Li2BeF4 (space group Fd-3m)
functional: HSE06 hybrid DFT
calculated smallest valence-to-conduction band separation at the same k-point: 11.64 eV

Ga₃ZnON₃ (space group P1, #1)
functional: HSE06 hybrid DFT
calculated smallest valence-to-conduction band separation at the same k-point: 2.65 eV

OsSnNa₂O₆ (space group P2₁/c, #14)
functional: r²SCANh
calculated smallest valence-to-conduction band separation at the same k-point: 0.83 eV
density ρ: 6.66 g/cm^3
formation energy with respect to competing phases: 68 meV per atom

WSr₃P₄ (space group P2₁/c, #14)
functional: r²SCAN+rVV10
calculated smallest valence-to-conduction band separation at the same k-point: 0.84 eV

Be₅ZnN₄ (space group P3m1, #156)
functional: HSE06 hybrid DFT
calculated smallest valence-to-conduction band separation at the same k-point: 4.32 eV

Cl₂O₅F₂ (space group P2₁2₁2₁, #19)
functional: HSE06 hybrid DFT
calculated smallest valence-to-conduction band separation at the same k-point: 5.55 eV

beta-cristobalite SiO₂ (space group I-42d, #122)
functional: PBE0
calculated smallest valence-to-conduction band separation at the same k-point: 8.36 eV
density ρ: 2.16 g/cm^3
formation energy with respect to competing phases: -376 meV per atom
experiment: SiO2 (P42/mnm): optical gap = 8.75 eV (single crystal, 290 K, optical absorption threshold); SiO2 (amorphous, fused quartz): density = 2200 kg/m³, or 2.2 g/cm³ (298 K)

ZnAl2SiN4 (space group I-42m)
functional: r2SCAN meta-GGA
calculated smallest valence-to-conduction band separation at the same k-point: 4.06 eV

ZnInAlAs2Te (space group Cm)
functional: HSE06 hybrid DFT
calculated smallest valence-to-conduction band separation at the same k-point: 1.69 eV

IrBa₄O₇ (space group C2, #5)
functional: HSE06 hybrid DFT
calculated smallest valence-to-conduction band separation at the same k-point: 2.01 eV

BaCI (space group P-3m1, #164)
functional: SCAN
calculated smallest valence-to-conduction band separation at the same k-point: 3.49 eV

LaAgRuO4 (space group P21/c)
functional: r2SCAN meta-GGA
calculated smallest valence-to-conduction band separation at the same k-point: 0.51 eV

Fe₃MnF₁₀ (space group P2/c, #13)
functional: r²SCAN+U
calculated smallest valence-to-conduction band separation at the same k-point: 1.10 eV

ScF3 (space group Pm-3m)
functional: HSE06 hybrid DFT
calculated smallest valence-to-conduction band separation at the same k-point: 9.31 eV

arsenolite (As₄O₆) (space group Fd-3m, #227)
functional: HSE06 hybrid DFT
calculated smallest valence-to-conduction band separation at the same k-point: 5.46 eV
experiment: band gap = 4.0 eV (senarmontite type)

InY₃N₄ (space group R-3m, #166)
functional: HSE06 hybrid DFT
calculated smallest valence-to-conduction band separation at the same k-point: 2.45 eV